Q: What does HSE06@PBE give for MgCd₂PAs in P3m1, no. 156 (remark: doubtful: the step to a band edge, which was taken from another method's bands, may not hold here)?
A: The computed minimum direct band gap is 0.873 eV.

Task: estimate the GLLB-SC result for Tl₂Ti₂AsPSe₁₀ in Cm, no. 8.
Answer: computed minimum direct band gap 1.297 eV

Experiment gives AlAs (F-43m) a smallest direct gap of 3.13 eV (Γ point).
Task: estimate the PBEsol result for zinc-blende aluminium arsenide in F4̄3m, no. 216.
Answer: computed minimum direct band gap 1.881 eV

Experiment gives ZnTe (P63mc) a band gap of 2.3 eV (nanostructure, micro-photoluminescence of single nanowires at room temperature).
Task: estimate the HSE06 result for wurtzite ZnTe in P63mc.
Answer: computed minimum direct band gap 2.049 eV

Q: What does PBE give for a zinc-blende Si₀.₅Ge₀.₅(110) slab in F4̄3m, no. 216 (3.9 Å film, hydrogen-capped)?
A: The computed minimum direct band gap is 2.149 eV.

Q: What does HSEsol give for the (001) surface of rock-salt YbS in Fm-3m (8.5 Å film) (remark: 4f levels left out)?
A: The computed minimum direct band gap is 3.036 eV.

Measurements on InP (P63mc) find a band gap of 1.42 eV (nanostructure, 300 K, photoluminescence).
Q: What does r²SCAN+D3(BJ)-ATM give for a wurtzite indium monophosphide(112̄0) slab in P6₃mc, no. 186 (8.4 Å film)?
A: The computed minimum direct band gap is 1.890 eV.

Q: What does HSE06 give for a CsHClF(010) slab in Ima2, no. 46 (3.4 Å film)?
A: The computed minimum direct band gap is 6.181 eV.

Task: estimate the HSE06@PBE result for a two-dimensional crystal of WMo₂S₄Se₂ in Cm, no. 8 (2 layers).
Answer: computed minimum direct band gap 2.123 eV

As measured, SiC (3C, F-43m) has a smallest direct gap of 6.0 eV (298 K).
Q: What does HSE06 give for 4H-carborundum in P6₃mc, no. 186?
A: The computed minimum direct band gap is 4.441 eV.

When bulk HfSe2 (1T, P-3m1) is measured, the smallest direct gap is 2.02 eV (reflectivity).
Task: estimate the PBE0@PBE result for a two-dimensional crystal of 1T-hafnium(IV) selenide (4 layers).
Answer: computed minimum direct band gap 3.019 eV

Experimentally, bulk Si (Fd-3m) has a smallest direct gap of 3.37 eV (0 K, at Gamma point).
Task: estimate the LDA result for a diamond cubic elemental silicon(001) slab in Fd3̄m, no. 227 (8.2 Å film, hydrogen-capped).
Answer: computed minimum direct band gap 1.417 eV